Simulation summary

We ran HSE06@PBE on a 2D slab of 3R-molybdenum(IV) selenide (2 layers) and found that its calculated smallest direct gap is 2.099 eV. Experiment gives bulk MoSe2 (P63/mmc) a smallest direct gap of 1.47 eV (single crystal, optical absorption).
We ran PET-OMat-S (machine-learned potential) on the (100) face of calcium palladium germanide Ca$_2$Pd$_2$Ge in Fdd2 (9.9 Å film) and found that its surface energy is 0.99 J/m².
We ran PBE on Pb3SnS4 in Cmmm and found that its volume is 26.7 Å³ per atom.
When InAl2PAs2 in Imm2 is calculated with HSE06@PBE, the calculated band gap is 1.83 eV.
When the (010) surface of ZnSiS3 in Cc (16.7 Å film) is calculated with HSE06@PBE, the electron affinity is 3.94 eV.
We ran PBE on a Ce-on-La substitution (Ce$_{\mathrm{La}}$) in CaC2-type lanthanum carbide (1 in 8) (remark: doubtful) and found that its density of states within about 0.4 eV of the Fermi level is 0.621 states/eV per atom.
When the (010) surface of CaCd2C3N6 in C2/m (10.7 Å film) is calculated with PBE0@PBE, the calculated band gap is 4.46 eV.
When the (010) surface of In2AlP3 in Imm2 (6.1 Å film) is calculated with HSE06@PBE, the calculated band gap is 1.24 eV.
When a neutral missing Sn atom (v$_{\mathrm{Sn}}$) (site 2 of 2) in magnesium zinc tin oxide MgZnSn$_2$O$_6$ in R3 (40-atom cell, from the pure elements) is calculated with MACE-MPA-0+D3(BJ) (machine-learned potential), the formation energy is 10.31 eV.
We ran r2SCAN+rVV10 on the (11$\bar{2}$0) face of intermetallic BaSn$_5$ in P6/mmm (10.7 Å film) (remark: doubtful: it includes the strain energy of another functional's geometry) and found that its surface energy is 0.52 J/m².
We ran r2SCAN on a neutral missing Si atom (v$_{\mathrm{Si}}$) (site 2 of 2) in GeO$_8$Si$_3$ in Cmmm (24-atom cell) and found that its calculated gap between filled and empty levels is 0.000 eV.
We ran RPBE on a neutral Co vacancy in CoNiSi4 in P4/mmm (under -2% of biaxial strain in the (001) plane, 24-atom cell, from the pure elements) (remark: doubtful: it includes the strain energy of another functional's geometry) and found that its formation energy is 2.42 eV.